Calculated properties

Ti₃NbCN₃ (space group P4/mmm) was studied in SevenNet-l3i5 (machine-learned potential) (remark: without LO-TO splitting), where its top zone-centre optical mode equals 594 1/cm.
Within DFT-r2SCAN, Mo₂O₃ (space group R3̄c) (remark: without LO-TO splitting) is found to have a top zone-centre optical mode of 722 1/cm.
Within r2SCAN+rVV10, NbPt₃S₈ (space group P3̄m1) (lattice parameters set to NbSn₃S₈ values) (remark: without LO-TO splitting) is found to have a top zone-centre optical mode of 329 1/cm.
POFCl₂ (space group P2₁/c) (under 8 GPa) was studied in rVV10 (remark: without LO-TO splitting), where its top zone-centre optical mode equals 1271 1/cm.
Within DFT (LDA), SnCl₃ (space group C2/m) (remark: without LO-TO splitting) is found to have a top zone-centre optical mode of 376 1/cm.
delafossite LaCuO₂ was studied in DFT-r2SCAN (remark: without LO-TO splitting), where its top zone-centre optical mode equals 650 1/cm. Experiment gives it a highest zone-centre phonon of 652 cm⁻¹ (3-layer polytype, powder, Raman).
LaNi₂Si (space group Pmmn) was studied in PET-OMat-S (machine-learned potential) (remark: without LO-TO splitting), where its top zone-centre optical mode equals 373 1/cm.
Within DFT-PBEsol, Sr₂NiSi₃ (space group Pmm2) (remark: without LO-TO splitting) is found to have a top zone-centre optical mode of 430 1/cm.
Within DFT-PBEsol, CaIrSn (space group P4/nmm) (under 4.5 GPa) (remark: without LO-TO splitting) is found to have a top zone-centre optical mode of 227 1/cm.
Within DFT-PBEsol, Ga2ZnGeO6 (space group R3) (remark: without LO-TO splitting) is found to have a top zone-centre optical mode of 673 1/cm.
Within DFT-PBEsol, tetragonal PbTiO₃ (space group P4mm) (remark: without LO-TO splitting) is found to have a top zone-centre optical mode of 677 1/cm. In the lab, it shows a highest zone-centre phonon of 794 cm⁻¹ (tetragonal, single crystal, A1(LO3) mode, Raman).
Within MACE-MPA-0 (machine-learned potential), AgAu4Sn (space group F-43m) (remark: without LO-TO splitting) is found to have a top zone-centre optical mode of 197 1/cm.